Computed values

| Crystal | Space group | Case | experiment | Method | Remark | Result |
|---|---|---|---|---|---|---|
| pyrite-type MgTe<sub>2</sub>(110) slab | #205 | 5.0 Å film | - | revTPSS | - | ionization potential (IP) 5.09 eV |
| monoclinic AsRuSb(110) slab | #14 | 12.4 Å film | - | LDA | - | vacuum work function 4.72 eV |
| ThCr2Si2-type Co<sub>2</sub>Si<sub>2</sub>Sm | - | - | - | PBEsol | - | density of states N(E) averaged over approximately E<sub>F</sub> ± 0.2 eV 1.885 states/eV per atom; spin polarisation near the Fermi level 72.45 %; maximum local spin moment 5.428 μ_B |
| monoclinic Ba<sub>2</sub>Nb<sub>2</sub>O<sub>7</sub>(110) slab | #12 | 18.6 Å film | - | HSE06 | - | calculated direct band gap 5.583 eV |
| orthorhombic FeO<sub>8</sub>RuSr<sub>4</sub> | #65 | neutral Sr self-interstitial (Sr<sub>i</sub>), 28-atom cell | - | OFR2 | - | density of states N(E) averaged over approximately E<sub>F</sub> ± 0.4 eV 0.245 states/eV per atom; spin polarisation near the Fermi level -71.06 %; net spin magnetisation per cell 14 μ_B; maximum local spin moment 3.799 μ_B |
| Ce2Cu2In | P4/mbm | - | a = 7.737, c = 3.924 Å (polycrystal, X-ray powder diffraction) | r2SCAN | - | calculated density 7.883 g/cc; average distance from each atom to its closest neighbor 2.802 Å; unit-cell parameter a 7.657 Å; c 3.752 Å; mean interatomic distance between copper and its 9 nearest neighbouring atoms 2.930 Å |
| cubic AgAuMgY(110) slab | #216 | 9.7 Å film | - | MS1 | - | vacuum work function 3.35 eV |
| Cd8S5SeTe2 | Pmm2 | - | - | r2SCAN | doubtful | hole effective mass m<sub>h</sub>* harmonically averaged over directions 0.304 m₀ |
| rhombohedral GeMoO<sub>2</sub>(11-20) slab | #166 | 4.2 Å film | - | BLYP | doubtful | density of states N(E) averaged over approximately E<sub>F</sub> ± 0.2 eV 0.497 states/eV per atom |
| orthorhombic I<sub>3</sub>Rb(001) slab | #62 | 14.7 Å film | - | HSE06 | - | electron affinity 3.81 eV |
| Rb2HgGeSe4 | - | (001) film, about 14 Å thick (on the ordered crystal's own axes) | - | PBEsol | - | unit-cell parameter a 8.178 Å; average distance from each atom to its closest neighbor 2.643 Å; vertical distance between the top and bottom atoms 13.55 Å |
| monoclinic Pd<sub>4</sub>Sr<sub>3</sub>Y | #8 | - | - | PBEsol | doubtful: it relaxed to a cell whose proportions differ from the given one's by over 8% | E<sub>form</sub> -0.59 eV/atom |
| stibnite (S<sub>3</sub>Sb<sub>2</sub>) | - | - | band gap 1.7 eV (orthorhombic, 300 K) | HSE06+D3 | - | calculated bandgap energy 1.86 eV |
| trigonal ordered CsYS<sub>1.5</sub>Te<sub>0.5</sub> | #156 | - | - | PET-OMAD-S (machine-learned potential) | - | atomic volume 29.9 A^3/atom |
| monoclinic MnS<sub>4</sub>Ti<sub>2</sub> | #12 | - | - | PBEsol+DMFT | - | largest screened d-shell local moment in the paramagnetic phase 4.141 μ_B; largest instantaneous d-shell magnetic moment 4.223 μ_B |
| cubic ordered Zr<sub>0.5</sub>Ti<sub>0.5</sub>Fe<sub>2</sub>Zn<sub>20</sub> | #216 | - | - | r2SCAN | - | calculated density 7.708 g/cc; average distance from each atom to its closest neighbor 2.548 Å; unit-cell parameter a 13.69 Å; mean interatomic distance between zirconium and its 16 nearest neighbouring atoms 3.020 Å; mean interatomic distance between titanium and its 16 nearest neighbouring atoms 2.982 Å |
| hexagonal Cu<sub>2</sub>Yb | #194 | - | - | r2SCAN+rVV10 | doubtful: the average over energy may be far from the value at the Fermi level itself, and can even change the other way | density of states N(E) averaged over approximately E<sub>F</sub> ± 0.4 eV 2.647 states/eV per atom |
| orthorhombic RuTa<sub>4</sub>W<sub>3</sub> | #47 | - | - | HSEsol | - | density of states N(E) averaged over approximately E<sub>F</sub> ± 0.4 eV 0.405 states/eV per atom |
| monoclinic Pb<sub>3</sub>S<sub>2</sub>Sn<sub>2</sub>Te<sub>3</sub> | #8 | - | - | r2SCAN | - | calculated bandgap energy 0.27 eV |
| MnB | Cmcm | (001) surface, 8.8 Å film | - | PBEsol+SOC | - | density of states N(E) averaged over approximately E<sub>F</sub> ± 0.2 eV 0.425 states/eV per atom; maximum local spin moment 2.816 μ_B; largest orbital moment magnitude on any atom 0.018 μ_B |
| Ag<sub>3</sub>Au<sub>2</sub> | - | thin (100)-oriented layer, about 10 Å thick, with Zn for the outermost Ag | - | HSEsol | - | vacuum work function 4.75 eV |
| triclinic Cu<sub>2</sub>Se<sub>4</sub>SiZn | #1 | - | - | r2SCAN | - | atomic volume 21.2 A^3/atom |
| orthorhombic Al<sub>2</sub>BaPt | #63 | - | - | PBEsol | - | Debye characteristic temperature from elastic data 239.8 K |
| tetragonal C<sub>4</sub>MoNb<sub>2</sub>Ti | #119 | - | - | PBEsol | - | bulk modulus B<sub>0</sub> 319 GPa |